Ti4O7 in P1; r²SCAN+U; theoretical bandgap: 0.67 eV; vs measured: Ti4O7 (phase not stated): optical gap 0.25 eV (low-temperature phase, approximate, optical absorption onset)
Ni2FeSbO6 in R3; r²SCAN+U; theoretical bandgap: 2.38 eV
arsenopyrite-type FeSbS; HSE06; theoretical bandgap: 1.31 eV
Hf2ZrN4 in Cmcm; HSE06; theoretical bandgap: 0.71 eV
Mn2FeTi3(PO4)6 in R3; HSE06; theoretical bandgap: 1.21 eV
CaSnF6 in R-3; HSE06; theoretical bandgap: 8.12 eV
AgAsO2 in P21; r2SCAN; theoretical bandgap: 2.54 eV
Gd2Co2Al in Immm; r2SCAN; theoretical bandgap: 0.00 eV
MgSnF4 in C2; HSE06; theoretical bandgap: 4.45 eV
AgZn2AlO4 in I-42m; HSE06; theoretical bandgap: 1.92 eV
AgGeF6 in P-1; HSE06; theoretical bandgap: 3.02 eV
POClF2 in Pnma; HSE06+D3; theoretical bandgap: 7.48 eV
KCu2NbSe4 in Ama2; r²SCANh; theoretical bandgap: 2.26 eV
Ba2SiS4 in Pnma; HSE06; theoretical bandgap: 4.10 eV
Ba4In6O13 in Iba2; HSE06; theoretical bandgap: 1.76 eV
PbZrO4 in I41/a; G0W0 with spin-orbit coupling; theoretical bandgap: 3.06 eV
Sc2O3 in R-3c; r2SCAN; theoretical bandgap: 4.75 eV; vs measured: Sc2O3 (cubic, Ia-3): band gap 6.0 eV
Ba9Y2Si6O24 in R-3; HSE06; theoretical bandgap: 6.34 eV
SrCu2O2 in I41/amd; r2SCAN; theoretical bandgap: 2.12 eV; vs measured: band gap 3.3 eV
Tl2MnSiTe4 in I-42m; r²SCAN+rVV10; theoretical bandgap: 0.82 eV
LiCaBi in Pnma; HSE06; theoretical bandgap: 1.08 eV
CoC2PO4NH6 in P-1; r²SCAN+rVV10; theoretical bandgap: 2.29 eV
Bi2TeS2 in R-3m; HSE06; theoretical bandgap: 1.73 eV
CdGa2GeN4 in I-42m; HSE06; theoretical bandgap: 2.44 eV